r2SCAN+D4 predicts that P4TeS4 (P-1) has a calculated direct band gap of 1.40 eV.

r²SCAN predicts that IrYB (P6$_{3}$/mmc) has a mass density of 9.80 g/cc, an energy above the convex hull of competing phases of 13 meV per atom, an energy of cohesion of 6.61 eV per atom and a total density of states (TDOS) at E$_{F}$ of 0.57 per eV per atom.

r2SCAN+rVV10 predicts that PdMgBiRbO$_{6}$ (P312) (metal: Al, role: anode) has a V$_{avg}$ (vs. Al, lower cutoff 0.05 V) of 1.40 V, an Al storage capacity down to 0.05 V of 849 mAh/g and a volume expansion on discharge to 0.05 V vs. Al metal of 37 %.

HSE predicts that Li$_{4}$Si (P$\bar{3}$m1) has a V/N of 19 A^3/atom.

r2SCAN+U gives Fe$_{3}$Ca$_{2}$O$_{7}$ (R3m) a V/N of 16 A^3/atom.

GGA-PBE predicts that Mn3Co3SiAs2 (P-62m) has a magnetization M of 1.2 μ_B/atom.

r2SCAN+U predicts that CoPbF$_{6}$ (C2/m) has a calculated band gap of 1.1 eV.

r²SCAN predicts that Ir$_{3}$OsFeMn$_{5}$ (I4$_{1}$md) has a V/N of 13 A^3/atom.

PET-MAD gives barium lutetium tantalate (Fm$\bar{3}$m) (temperature: 3200) an average linear CTE (300–3200 K, MD with a universal MLIP) of 11.2 10⁻⁶/K and a largest minus smallest linear CTE along the crystallographic axes (300 to 3200 K, molecular dynamics with a foundation potential) of 0.0 10⁻⁶/K.

r2SCANh gives LaCa$_{2}$H$_{7}$ (P3m1) a formation enthalpy of -0.7 eV per atom.

r²SCAN gives CaSr$_{2}$TeO$_{6}$ (I4/m) a formation enthalpy of -2.6 eV per atom.

r²SCAN predicts that NiScAs (P$\bar{6}$2m) has a shear modulus μ of 70 GPa and a Young's modulus E of 179 GPa.

r²SCAN predicts that Th3MnBi4N2 (P4/nmm) has a mass density of 10.33 g/cc, an energy above the convex hull of competing phases of 34 meV per atom, an energy of cohesion of 5.02 eV per atom and a total density of states (TDOS) at E$_{F}$ of 0.23 per eV per atom.

HSE predicts that Ba$_{4}$SbI$_{5}$ (Cmmm) has a calculated direct band gap of 1.59 eV.

r²SCAN predicts that Sn$_{2}$MnSe$_{3}$ (P2$_{1}$/m) has a magnetization M of 0.0 μ_B/atom.

r2SCAN+rVV10 predicts that silver chromium diselenide (R$\bar{3}$m) has a calculated band gap of 0.4 eV. In the lab, AgCrSe2 (ordered layered phase, R3m) shows a band gap of 0.5 eV (single crystal, optical conductivity from reflectivity).

GGA-PBE gives potassium hexachloropalladate (I4/m) a mass density of 2.65 g/cc, an energy above the convex hull of competing phases of -93 meV per atom and an energy of cohesion of 2.76 eV per atom.

r2SCAN+rVV10 predicts that Zn$_{2}$RbSb$_{2}$ (I4/mmm) has a magnetization M of 0.0 μ_B/atom.

rev-vdW-DF2 predicts that TaScC (P3m1) has a formation enthalpy of -0.5 eV per atom.

r²SCAN predicts that Mg2ScRuO6 (P1) has a magnetization M of 0.0 μ_B/atom.

r²SCAN predicts that RuSr$_{2}$P (P4/nmm) has a magnetization M of 0.1 μ_B/atom.

r2SCAN+rVV10 gives RbCuCl2 (C2/c) a mass density of 3.56 g/cc, an energy above the convex hull of competing phases of 26 meV per atom and an energy of cohesion of 3.35 eV per atom.

r²SCAN gives AlSc$_{2}$ (I4/mmm) (remark: the magnetic order is undecided) a largest atomic magnetic moment of 0.41 μB, a magnetic polarization J of 0.00 T, a spin polarization ratio at the Fermi energy (absolute value) of 0.0 % and a min(E$_{non}$-FM) − E$_{FM}$ of -4 meV per magnetic atom.

HSE gives ZnTaO2N (Cc) a V/N of 11 A^3/atom.

GGA-PBE gives LiGaSi2O6 (C2/c) a magnetization M of 0.0 μ_B/atom.

r2SCAN+U gives ferrous phosphite (Pnma) a largest atomic magnetic moment of 3.47 μB, a magnetic polarization J of 0.00 T and a min(E$_{non}$-FM) − E$_{FM}$ of -9 meV per magnetic atom.

RPBE against the same mixture gives Ho$_{2}$Ba$_{3}$O$_{6}$ (R$\bar{3}$c) (compare: mixture) a RPBE energy relative to the mixture of competing phases of 15 meV per atom.

HSE predicts that TlCs$_{2}$F$_{5}$ (P4/mmm) has a calculated band gap of 5.0 eV.

G0W0@r2SCAN predicts that Ba$_{3}$P$_{14}$ (C2) (start: r²SCAN) has a lowest direct E$_{g}$^QP (G0W0 from r2SCAN) of 2.54 eV and a difference between the direct and fundamental band gaps (G0W0 from r2SCAN) of 0.19 eV.

r2SCAN+U predicts that Mn2CrO4 (C2/c) (remark: the magnetic order is undecided) has a largest atomic magnetic moment of 4.00 μB, a magnetic polarization J of 0.30 T and a min(E$_{non}$-FM) − E$_{FM}$ of -22 meV per magnetic atom. In experiments on Mn2CrO4 (spinel), the saturation moment per atom is 0.154 μB.

HSE gives Bi$_{2}$AgRbSe$_{4}$ (R$\bar{3}$m) a calculated band gap of 1.1 eV.

r²SCAN predicts that RhBa$_{2}$N$_{2}$ (I4/mmm) has a mass density of 6.01 g/cc, an energy of cohesion of 4.35 eV per atom and a total density of states (TDOS) at E$_{F}$ of 0.68 per eV per atom.